Calculated properties

Crystal  Space group  experiment  Method  Result
In2Cu  Fm-3m  -  DFT-PBEsol  volume per atom 20.5 A^3/atom
Mo2MnNaO8  C2/c  -  DFT-r2SCAN  magnetization M 0.33 μB per atom
NiDySi  Pnma  a = 6.854, b = 4.152, c = 7.159 Å (polycrystal, 295 K, powder XRD, on the paper's own axes)  DFT-PBE  lattice parameter a 6.869 Å; b lattice parameter 4.165 Å; lattice parameter c 7.128 Å
β-MgCl2  P-3m1  -  DFT (LDA)  incompressibility 27 GPa